crystal & space group & case & measured & functional & remark & result \\
\hline
Al$_{3}$InP$_{4}$ film of thickness 1 µm and doping density 3 × 10^16 cm^-3 & - & - & - & VASP (PBE) & - & reverse breakdown voltage V$_{BR}$ 53.8 V; electron ionization threshold energy 2.89 eV; electron drift velocity at breakdown 0.682 10⁷ cm/s \\
Nb5B8O2 & P-3m1 & - & - & r²SCAN & - & heat of formation -1.10 eV/atom \\
Cr³⁺:Cs$_{2}$KAlF$_{6}$ (p = 8 GPa) & - & - & - & VASP and PySCF (embedded CASSCF) & - & ²E energy 2.442 eV; Stokes shift of the ⁴T_2 band 0.283 eV; emission transition energy 1.761 eV \\
LiKO & Cmce, No. 64 & - & - & r²SCAN+rVV10 & - & calculated minimum direct band gap 2.19 eV \\
K2YInO4 & P2/m & - & - & r²SCAN & - & calculated density 4.71 g/cc; decomposition energy ΔE$_{d}$ (compound minus competing phases) 29 meV atom⁻¹; cohesive energy 4.83 eV/atom \\
Cu$_{2}$Sb & P4/nmm, No. 129 & - & volume 16.28 Å³/atom (diffraction) & r²SCAN & - & average volume per atom 16.1 Å³ per atom \\
H|Ge1Si1|H at −3% strain with 3.3×10¹² electrons per cm² & - & - & - & r²SCAN & - & Stark contribution to the band-gap shift 61 meV; V$_{g}$ 1.77 V; capacitance-equivalent thickness t$_{CET}$ 1.88 nm \\
ScSiCl & P4/nmm, No. 129 & - & - & r²SCAN+rVV10 & - & heat of formation -1.43 eV/atom \\
beta-SrBr2 & Fm-3m & - & - & PBEsol ΔSCF & - & Ce³⁺ Stokes shift 0.13 eV \\
GeI$_{2}$ & R$\bar{3}$m, No. 166 & hydrogen interstitial & - & the study of a defect (r²SCAN+rVV10, against HSE06's band edges) & - & defect formation energy at mid-gap under the most favorable growth conditions 1.73 eV \\
spinel Al$_{2}$ZnSe$_{4}$ & - & - & Al2ZnSe4 (I-4): band gap 3.52 eV (13 K, optical energy gap) & G0W0@r²SCAN & - & quasi-particle gap from single-shot GW 3.04 eV \\
RhThSbP & P4/nmm, No. 129 & (101) surface & - & PET-MAD, on structures that it relaxed and DFT didn't & on (101), nearest to Rh and Sb & MLIP activation barrier E$_{a}$ for N$_{2}$ dissociation from the gas phase at MLIP-optimized geometries 0.98 eV; activation energy for N$_{2}$* dissociation (ML potential energies and geometries) 1.56 eV; energy of the N$_{2}$ dissociation transition state, optimised and evaluated with a machine-learned interatomic potential 0.98 eV \\
1700 °C-grown cubic BN (anion share 1) Be-doped to 10^18.78 cm⁻³ & - & - & - & our DFT code (r²SCAN) & - & log10 of the free hole concentration p in cm⁻³ 18.09; supersaturation expressed as a chemical potential difference -0.792 eV \\
MoS2: monolayer MoS2 with 3 O and 1 Si added, structure a3b150 & - & - & - & our DFT code (PBEsol) & - & energy referenced to the starting point 0.51 eV \\
ordered Sn$_{0.5}$Ge$_{0.5}$S & Pmc2$_{1}$, No. 26 & (010) surface & - & band alignment in G0W0 (on r²SCAN's bands) & - & IP (G0W0) 5.21 eV; electron affinity from one-shot GW 3.72 eV \\
WS$_{2}$ doped to 10^20.4 cm⁻³ with tantalum, grown at 900 °C in 10^−3.5 bar of hydrogen with the anion chemical potential a fraction 0.3 of the way from the anion-poor to the anion-rich limit, and subsequently annealed at 425 °C & - & - & - & our DFT code (r²SCAN) & hydrogen from H2 or its compound with the anion, whichever gives it the lower chemical potential; in holes, at the solubility limit & doping limit in cm⁻³ (log10) 20.69 \\